Compound; Symmetry; Method; Remark; Bulk elastic modulus [GPa]; experiment
Cd4S2SeTe; Cm; DFT-PBEsol; -; 52; -
YSc3InN5; Imm2; MACE-MPA-0 (machine-learned potential); -; 178; -
ordered InSe0.5S0.5; R3m; PET-MAD-S 1.6+D3(BJ) (machine-learned potential); -; 31; -
ordered HgTe0.25Se0.75; P-43m; DFT (LDA); -; 54; -
Mg4Sn2SiGeN8; P1; PET-OMat-S (machine-learned potential); -; 134; -
ScGaO3; R32; SevenNet-l3i5 (machine-learned potential); -; 181; -
ordered W0.5Mo0.5Te2; Cm; PBE+D3(BJ); -; 48; -
FeCo2Ni3; P4mm; EAM (force field); -; 167; -
ordered Al0.75In0.25P; P-43m; PBE+D4; -; 83; -
B1 PbTe; -; rev-vdW-DF2; -; 40; bulk modulus = 45.6 GPa (rock salt, 0 K, ultrasonic wave velocity in single crystal)
CaCdZn2O4; Amm2; BLYP+D3; -; 97; -
MgCdZnTe3; P63mc; DFT-PBEsol; -; 41; -
GeSn2SiO8; Pmmm; rigid-ion Morse (force field); -; 254; -
MoGeSi; I4mm; PET-OMAD-S (machine-learned potential); -; 185; -
FeTeO4F; C2/c; SevenNet-0 (machine-learned potential); not the ground state; 44; -
TaNb2Ge6; C222; MACE-MPA-0 (machine-learned potential); -; 183; -